First-principles data

With DFT (r2SCAN), we obtain for ZnCuPd3 (110) (Cmcm) (film thickness 7.9 Å) a calculated band gap of 0.0 eV.

With DFT (PBEsol), we obtain for DyH2 (Fm-3m) a lattice constant a of 5.197 Å, a density of 7.786 g/cm³, a mean distance to the nearest neighbour of 2.250 Å and a shortest distance between two atoms of 2.250 Å. In experiments on it, a = 5.201 Å and the density is 7.76 g/cm³ (fluorite).

Calculations on a two-dimensional (2D) nanosheet of GeBi2S4 (R-3m) (2-layer-thick film) with optB86b-vdW yield an ionization potential of 6.1 eV.

With optB86b-vdW, we obtain for Ti2NbRu6Al3 (P-3m1) (remark: doubtful: it includes the strain energy of another functional's geometry) a formation energy of -0.7 eV per atom.

Calculations on a (110)-oriented film of Co2TiSc (approximately 8 Å thick, with Lu on the outermost Sc sites) with DFT (PBEsol) yield a density of states within about 0.2 eV of the Fermi level of 0.766 states/eV per atom.

With HISS, we obtain for La2PbTiO6 (R3) a calculated widest gap near the Fermi level of 4.066 eV and a calculated gap between filled and empty levels of 4.066 eV.

With r2SCAN+D3(BJ), we obtain for a two-dimensional (2D) nanosheet of SnHfSSe3 (Pm) (1-layer-thick film) an electron affinity of 6.1 eV.

Calculations on a neutral bismuth-site vacancy (11-fold site) in Bi2Ba4O (P21/m) (28-atom supercell, referenced to the pure elements) with DFT (r2SCAN) yield a formation energy of 3.5 eV.

With HISS+SOC, we obtain for Al3IrCa3Si2 (10-10) (P-62m) (film thickness 5.9 Å) (remark: doubtful: it includes the strain energy of another functional's geometry) a surface energy of 1.3 J/m².

Calculations on a neutral S vacancy in HgZnSSe (R3m) (28-atom cell) with hybrid DFT (HSE06) yield a calculated widest gap near the Fermi level of 1.320 eV and a calculated gap between filled and empty levels of 1.320 eV.

With DFT (PBEsol), we obtain for a neutral gallium-on-nitrogen antisite in GaInSc4N2 (P-6m2) (32-atom supercell, referenced to the pure elements) a formation energy of 6.8 eV.

With hybrid DFT (HSE06), we obtain for BiAgSTe (100) (P4/nmm) (film thickness 4.7 Å) a calculated smallest direct gap of 1.076 eV.

Calculations on Tl2KF7 (Cmmm) with vdW-DF2 yield a mean electron effective mass of 0.41 electron masses.

With DFT (r2SCAN), we obtain for arsenic replacing carbon in Si5C (P2/m) (1 out of 4) a substitution energy of -1.3 eV.

Calculations on Li substituting for Mg in MgHf2In3 (Cmmm) (1 in 6) with r2SCAN+SOC (remark: doubtful: it includes the strain energy of another functional's geometry) yield a substitution energy of -0.2 eV.

Calculations on Au2Sr2Ba2O (I4/mmm) with DFT (r2SCAN) yield a density of states within about 0.4 eV of the Fermi level of 0.604 states/eV per atom.